With HSE06@PBE, we obtain for V_Nb⁰ (site 2 of 2) in LaYNb2O8 (C2, no. 5) (cell size N_atoms = 24) a theoretical largest spacing between adjacent energy levels near the Fermi level of 3.153 eV, a theoretical HOMO-LUMO gap of 2.031 eV, a net spin magnetization integrated over the cell of 1 μ_B and a largest local magnetic moment (spin contribution) of 0.267 μ_B.

Calculations on Ge_B in a sheet of BN (substitution level 1/16) with DFT (LDA) yield a theoretical largest spacing between adjacent energy levels near the Fermi level of 2.785 eV and a theoretical HOMO-LUMO gap of 0.916 eV.

Calculations on Cl_Se in ordered MoS1.5Se0.5 (Pmm2, no. 25) (substitution level 1/4) with PBE+D3(BJ) yield a theoretical largest spacing between adjacent energy levels near the Fermi level of 0.555 eV and a theoretical HOMO-LUMO gap of 0.000 eV. When MoS1.5Se0.5 (alloy, P63/mmc) is measured, the optical gap is 1.79 eV (1 layer, photoluminescence).

Calculations on a neutral In-on-P antisite in In2PAs (R3m) (under +3% of biaxial strain in the (0001) plane ({111} on the underlying cubic axes), 28-atom cell) with r2SCAN0 yield a theoretical largest spacing between adjacent energy levels near the Fermi level of 1.290 eV and a theoretical HOMO-LUMO gap of 1.290 eV.

With PBE+U, we obtain for F_i⁰ in half-Heusler TiCoSb (cell size N_atoms = 24) a theoretical largest spacing between adjacent energy levels near the Fermi level of 0.445 eV and a theoretical HOMO-LUMO gap of 0.445 eV.

Calculations on α-AgAlO2 with DFT-PBE yield a theoretical largest spacing between adjacent energy levels near the Fermi level of 1.431 eV and a theoretical HOMO-LUMO gap of 1.431 eV. Measurements on it find an optical gap of 3.6 eV (powder, diffuse reflectance).

With HSEsol, we obtain for Al4PSbAs2 (I-4, no. 82) a theoretical largest spacing between adjacent energy levels near the Fermi level of 1.653 eV and a theoretical HOMO-LUMO gap of 1.653 eV.

With DFT (LDA), we obtain for ZnGeO3 ilmenite a theoretical largest spacing between adjacent energy levels near the Fermi level of 1.926 eV and a theoretical HOMO-LUMO gap of 1.926 eV.

Calculations on S_P in ordered GaAs0.75P0.25 (P-43m, no. 215) (substitution level 1/4) with DFT (LDA) yield a theoretical largest spacing between adjacent energy levels near the Fermi level of 0.560 eV and a theoretical HOMO-LUMO gap of 0.000 eV. When GaAs0.75P0.25 (alloy, F-43m) is measured, the band gap is 1.72 eV (film, photoluminescence).

Calculations on Nb substituting for Ta in M'-YTaO4 (P2/c) (1 in 4) with PBE0@PBE yield a theoretical largest spacing between adjacent energy levels near the Fermi level of 6.433 eV and a theoretical HOMO-LUMO gap of 6.433 eV. Experimentally, YTaO4 (P2/c) has an optical gap of 5.1 eV (at an unstated temperature, from absorption and luminescence, on a powder).

With PBE0@PBE, we obtain for Be3ZnO4 (I-42m, no. 121) (+0.5% biaxial strain in the (001) plane) a theoretical largest spacing between adjacent energy levels near the Fermi level of 7.071 eV and a theoretical HOMO-LUMO gap of 7.071 eV.

Calculations on Bi_Sb in hexagonal Na3Sb (P6_3/mmc, no. 194) (substitution level 1/6) with HSE06@PBE yield a theoretical largest spacing between adjacent energy levels near the Fermi level of 0.890 eV and a theoretical HOMO-LUMO gap of 0.890 eV. Experiment gives undoped Na3Sb (α, P63/mmc) a band gap of 1.1 eV.

With DFT-PBE, we obtain for Ge_Si⁰ (site 12 of 13) in ordered Ge0.1875Si0.8125 (Pm, no. 6) (cell size N_atoms = 32) a theoretical largest spacing between adjacent energy levels near the Fermi level of 0.564 eV and a theoretical HOMO-LUMO gap of 0.564 eV.

Calculations on Al2SeS (P-6m2) with DFT-HSE06 yield a theoretical largest spacing between adjacent energy levels near the Fermi level of 1.912 eV and a theoretical HOMO-LUMO gap of 1.912 eV.

Calculations on a neutral Li interstitial in CsCl-type CsBr (Pm-3m) (32-atom cell) with DFT-PBEsol yield a theoretical largest spacing between adjacent energy levels near the Fermi level of 4.069 eV and a theoretical HOMO-LUMO gap of 0.000 eV. Measurements on undoped CsBr (Pm-3m) find a band gap of 7.3 eV.

With DFT-PBE, we obtain for Se_As in GaAl2PAs2 (I-4m2, no. 119) (10% Se substitution) a theoretical largest spacing between adjacent energy levels near the Fermi level of 1.297 eV and a theoretical HOMO-LUMO gap of 0.000 eV.

Calculations on a 2D form of Cr3AlO4Cl4 with DFT-HSE06 yield a theoretical largest spacing between adjacent energy levels near the Fermi level of 3.604 eV, a theoretical HOMO-LUMO gap of 3.604 eV and a largest local magnetic moment (spin contribution) of 2.933 μ_B.

Calculations on a neutral Al vacancy (site 4 of 4) in kyanite (Al2SiO5) (P-1) (32-atom cell) with DFT-r2SCAN yield a theoretical largest spacing between adjacent energy levels near the Fermi level of 5.538 eV and a theoretical HOMO-LUMO gap of 0.224 eV. When undoped Al2SiO5 (kyanite, P-1) is measured, the band gap is 9.4 eV (300 K, normal-incidence specular reflectance).

With DFT-HSE06, we obtain for ScGa2AlN4 (P3m1, no. 156) a theoretical largest spacing between adjacent energy levels near the Fermi level of 3.578 eV and a theoretical HOMO-LUMO gap of 3.578 eV.

Calculations on corundum-type Ga2O3 with DFT-PBE yield a theoretical largest spacing between adjacent energy levels near the Fermi level of 2.767 eV and a theoretical HOMO-LUMO gap of 2.767 eV. Experimentally, it has a band gap of 5.1 eV (α, corundum).

With DFT-r2SCAN, we obtain for Co substituting for Mg (4-fold site) in Mg2AlN2I (I-4m2) (1 in 10) a theoretical largest spacing between adjacent energy levels near the Fermi level of 1.552 eV and a theoretical HOMO-LUMO gap of 1.552 eV.

Calculations on H_i⁰ in TiO2 (P3_121, no. 152) (cell size N_atoms = 27) with DFT-PBE yield a theoretical largest spacing between adjacent energy levels near the Fermi level of 3.373 eV and a theoretical HOMO-LUMO gap of 0.000 eV. In the lab, undoped TiO2 (anatase, I41/amd) shows a band gap of 3.2 eV.

With PW91, we obtain for V_Ta⁰ (site 1 of 2) in MgHfTa2O8 (C2, no. 5) (cell size N_atoms = 24) a theoretical largest spacing between adjacent energy levels near the Fermi level of 2.748 eV and a theoretical HOMO-LUMO gap of 0.019 eV.

Calculations on Ge_In (site 1 of 2) in In2GaP3 (P3m1, no. 156) (+0.5% biaxial strain in the (0001) plane (cubic {111}), 1 in 8 substituted) with DFT-PBEsol yield a theoretical largest spacing between adjacent energy levels near the Fermi level of 0.470 eV and a theoretical HOMO-LUMO gap of 0.000 eV.

With DFT (LDA), we obtain for O_i⁰ in C (I4_1/amd, no. 141) (biaxially strained by -1% in the (001) plane, cell of 32 atoms) a theoretical largest spacing between adjacent energy levels near the Fermi level of 3.801 eV and a theoretical HOMO-LUMO gap of 3.801 eV. As measured, undoped C (diamond, Fd-3m) has a band gap of 5.48 eV (298 K).

Calculations on O_i⁰ in Se (P3_121, no. 152) (cell size N_atoms = 27) with PBE0@PBE yield a theoretical largest spacing between adjacent energy levels near the Fermi level of 1.610 eV and a theoretical HOMO-LUMO gap of 1.610 eV. Experimentally, undoped Se (grey (trigonal), P3121) has a band gap of 1.8 eV.

Calculations on Al2TaNbO8 (Pnc2, no. 30) with r2SCAN0 yield a theoretical largest spacing between adjacent energy levels near the Fermi level of 5.623 eV and a theoretical HOMO-LUMO gap of 5.623 eV.

Calculations on Cd_i⁰ in MgCdZn2O4 (P3m1, no. 156) (cell size N_atoms = 32) with HSE06@PBE yield a theoretical largest spacing between adjacent energy levels near the Fermi level of 1.203 eV and a theoretical HOMO-LUMO gap of 0.853 eV.

With DFT-HSE06, we obtain for In substituting for Si (site 4 of 5) in GeSi5N8 (Pm) (1 in 10) a theoretical largest spacing between adjacent energy levels near the Fermi level of 4.457 eV and a theoretical HOMO-LUMO gap of 0.000 eV.

Calculations on Mg substituting for In in ZnIn2S4 (Fd-3m) (25% Mg) with DFT (LDA) (remark: doubtful: the moment doesn't fit the electron count, so bands are partly filled on this k-mesh) yield a theoretical largest spacing between adjacent energy levels near the Fermi level of 1.465 eV and a theoretical HOMO-LUMO gap of 0.000 eV. When undoped ZnIn2S4 (spinel, Fd-3m) is measured, the band gap is 2.4 eV (80 K, photoluminescence and resonant Raman).

Calculations on V_O⁰ (site 5 of 6) in MgZn2O3 (P3m1, no. 156) (cell size N_atoms = 36) with PBE+D3(BJ) yield a theoretical largest spacing between adjacent energy levels near the Fermi level of 1.687 eV and a theoretical HOMO-LUMO gap of 1.687 eV. Measurements on MgZn2O3 (alloy, P63mc) find a band gap of 3.99 eV (film, optical transmission).

With DFT-PBE, we obtain for Fe_Sn in cubic BaSnO3 (Pm-3m, no. 221) (25% Fe substitution) (remark: doubtful) a theoretical largest spacing between adjacent energy levels near the Fermi level of 0.509 eV. As measured, undoped BaSnO3 (perovskite, Pm-3m) has a band gap of 3.1 eV.